Simulation summary

C2H12F6N6Ti (C2/m), at 8 GPa | v2-sregTM | calculated electronic band gap 2.83 eV
orthorhombic Ni3Co3FeMn (Cccm), (001) biaxial strain, ε = -1% | PBEsol | total magnetic moment per atom 1.35 Bohr magnetons per atom
monoclinic As3Te2S2 (C2/m) | r2SCAN | ΔEf 0.10 eV per atom
hexagonal TlAs2 (P6/mmm) | MACE-MPA-0 (machine-learned potential) | ΔEf 0.27 eV per atom
2H-copper aluminum dioxide, (10-10) biaxial strain, ε = +1% | SevenNet-0 (machine-learned potential) | atomic volume 10.4 Å³/atom [observed: unstrained CuAlO2 (P63/mmc): volume = 9.99 Å³/atom (diffraction)]
hexagonal Bi2Ti3ScP2 (P-6m2), P3m1 atomic arrangement with 28% mixed pairs | r2SCAN (remark: doubtful: a label or description may not fit the structure that was computed) | DOS within ~0.4 eV of EF 0.620 states/eV per atom | energy difference ΔE with respect to the P3m1 arrangement having 24% dissimilar-atom pairs -0.059 meV atom⁻¹
chalcopyrite CuBSe2, (100) biaxial strain, ε = +0.5% | HSE06 | onset energy of strong light absorption (abs. coeff. 10/μm) 3.623 eV | optical reflectivity at a wavelength of 589 nm 23.09 % | real part of the complex refractive index at 589 nm 2.850 | extinction coefficient k at 589 nm 0.000 | real part of the complex refractive index at 193 nm 2.076 | extinction coefficient k at 193 nm 1.794
Ba2TlPCl2 (P-6m2), -1.5% uniaxial strain along [1-100] | r2SCAN | strain-induced change in total energy 0.843 meV atom⁻¹ | uniaxial stress σ (positive in tension) -0.452 GPa
orthorhombic ordered CrTa0.5Nb0.5C2 (Imma), Imma atomic arrangement with 46% mixed pairs | PBEsol | DOS within ~0.4 eV of EF 0.577 states/eV per atom | spin polarisation in the vicinity of the Fermi level 27.92 % | maximum atom-resolved spin moment 1.348 Bohr magnetons | energy per atom referenced to the P2/m atomic arrangement 10.72 meV atom⁻¹
Ru4CoPtAl6 (P4/mmm), -1% biaxial strain in the (001) plane | PBEsol | DOS within ~0.4 eV of EF 0.587 states/eV per atom | strain-induced change in total energy 2.906 meV atom⁻¹ | average of the two in-plane principal stresses (tension taken as positive) -3.609 GPa
orthorhombic MoZrSi (Pnma), (001) in-plane biaxial strain of +1.5%, no out-of-plane cell relaxation | vdW-DF3-opt1 | DOS within ~0.4 eV of EF 0.499 states/eV per atom
tetragonal Al3Ni2Ru (P4/mmm) | PBEsol | ΔEf -0.68 eV per atom